DFT results

When Sr2MgIn7 (P-4m2) is calculated with HISS, the density of states within about 0.4 eV of the Fermi level is 0.229 states/eV per atom.
When Fe$_{6}$B$_{2}$Ge (Immm) is calculated with GGA-PBEsol, the density of states within about 0.4 eV of the Fermi level is 0.926 states/eV per atom, the spin polarisation near the Fermi level is -29.27 % and the largest spin moment on one atom is 1.935 μB.
We ran vdW-DF2 on the (11-20) surface of InAl3P2Sb2 (R3m) (4.2 Å film) and found that its ionization potential is 5.68 eV.
When TiTa$_{2}$Mo (Immm) is calculated with r²SCAN+SOC, the formation energy is -0.07 eV per atom.
We ran r²SCAN on a (001)-cut slab of CaRuO$_{3}$ (thickness ~8 Å, S replacing the outermost O atoms) and found that its density of states within about 0.2 eV of the Fermi level is 0.278 states/eV per atom, its spin polarisation near the Fermi level is -81.28 % and its largest spin moment on one atom is 1.001 μB.
We ran HSE06+D3(BJ) on the point defect H$_{i}$ (q = 0) in ordered ZnSe$_{0.75}$Te$_{0.25}$ (Pmm2) (32-atom supercell, referenced to the pure elements) (remark: doubtful: it includes the strain energy of another functional's geometry) and found that its formation energy is 2.55 eV.
When the (100) surface of CaSc$_{2}$Pd$_{2}$ (P4/mbm) (thickness t = 7.8 Å) is calculated with HSE, the density of states within about 0.2 eV of the Fermi level is 0.656 states/eV per atom.
When the (11$\bar{2}$0) surface of ZnReF$_{6}$ (R$\bar{3}$) (thickness t = 12.9 Å) is calculated with GGA-PBEsol, the calculated band gap is 0.41 eV.
When LaMnGe (P4/nmm) is calculated with r²SCAN, the lattice constant a is 4.368 Å and the lattice constant c is 7.251 Å. In the lab, it shows a = 4.254 Å.
When the point defect Sr$_{La}$ (q = 0) (site 3 of 3) in SrLa$_{3}$Au$_{4}$ (P4/mmm) (supercell of 32 atoms) is calculated with r²SCAN+SOC, the density of states within about 0.4 eV of the Fermi level is 0.698 states/eV per atom.
We ran PBEsol+DMFT on L10 MnAl and found that its largest lasting moment of a d shell in the paramagnet is 2.502 μB and its largest instantaneous moment of a d shell is 2.923 μB.
When the point defect Ni$_{Cu}$ in AuCu$_{2}$InSn$_{4}$ (P$\bar{3}$m1) (on 1 of 8 sublattice sites) is calculated with MS-B86bl, the density of states within about 0.4 eV of the Fermi level is 0.420 states/eV per atom.
When the (100) surface of BaMgAg (P4/nmm) (thickness t = 4.7 Å) is calculated with SevenNet-l3i5 (machine-learned potential), the surface energy is 0.34 J/m².
When the (001) surface of Fe4PdNi7 (P-1) (12.3 Å film) is calculated with PET-OMat-S (machine-learned potential), the surface energy is 2.16 J/m².
When the point defect Pd$_{Al}$ (q = 0) (11-fold site) in PdAl$_{6}$Ge$_{2}$ (P31m) (supercell of 27 atoms) is calculated with HSE, the density of states within about 0.4 eV of the Fermi level is 0.220 states/eV per atom.
When the (110) surface of ScAg4 (I4/m) (9.2 Å film) is calculated with HSE03, the calculated band gap is 0.00 eV.
When SrPtAl$_{2}$Si (I4mm) is calculated with HSE, the calculated band gap is 0.00 eV.
When the point defect V$_{Nb}$ (q = 0) (site 3 of 3) in TaNb$_{5}$C$_{3}$ (R3) (36-atom supercell, referenced to the pure elements) is calculated with r²SCAN+SOC (remark: doubtful: it includes the strain energy of another functional's geometry), the formation energy is 5.20 eV.
We ran LAK on Nb$_{2}$CN (Imm2) (remark: doubtful: it includes the strain energy of another functional's geometry) and found that its energy of mixing from NbN and NbC in the P-6m2 structure is -24.78 meV/atom.
We ran GGA-PBEsol on the point defect V$_{Ge}$ (q = 0) in ordered Sn$_{0.5}$Ge$_{0.5}$Te (Fdd2) (32-atom supercell, referenced to the pure elements) and found that its formation energy is 0.38 eV.
We ran PET-OMat-S (machine-learned potential) on PtNiCu2Al6 (Cm) and found that its volume is 15.0 Å³ per atom.
When the (010) surface of Ba$_{2}$CaMoO$_{6}$ (C2/m) (thickness t = 11.7 Å) is calculated with HLE17, the electron affinity is 4.23 eV.
When the (100) surface of BaCuSi (P4/nmm) (thickness t = 10.4 Å) is calculated with r²SCAN, the surface energy is 0.73 J/m².
We ran GAM on BaSr$_{2}$CaS$_{4}$ (Cmmm) and found that its volume is 28.5 Å³ per atom.